orthorhombic chromium molybdenum nitride Cr₂MoN₃ in Immm
functional: DFT (LDA)
D(E) averaged from about 0.2 eV below to about 0.2 eV above E_F: 0.627 states/eV per atom
spin polarization near the Fermi level: 23.96 %
highest spin moment of any atom: 1.764 Bohr magnetons

B2 AgMg in Pm-3m
functional: DFT-PBE
C44: 49.05 GPa
Voigt-Reuss-Hill Poisson ratio ν_VRH: 0.306
aggregate compressional wave velocity V_P: 4.160 km/s
aggregate shear-wave velocity V_S: 2.200 km/s
Debye temperature from elastic constants: 276.8 K
lab value: C44 47.5 GPa (at 300 K, by ultrasonic pulse-echo, on a single crystal)

tetragonal sodium lutetium oxide NaLuO₂ in I4₁/amd, +2.25% biaxial strain in the (001) plane, other dimensions held
functional: PET-OMat-S (machine-learned potential)
energy difference ΔE with respect to the unstrained lattice: 12.00 meV/atom
mean in-plane normal stress in the tension-positive convention: 6.240 GPa

CaAgCoAs2 in I-4m2, -1.5% biaxial strain in the (110) plane
functional: DFT-PBEsol
remark: not the ground state
D(E) averaged from about 0.2 eV below to about 0.2 eV above E_F: 0.694 states/eV per atom
spin polarization near the Fermi level: -45.98 %
highest spin moment of any atom: 0.754 Bohr magnetons
energy difference ΔE with respect to the unstrained lattice: 1.876 meV/atom
mean in-plane normal stress in the tension-positive convention: -1.200 GPa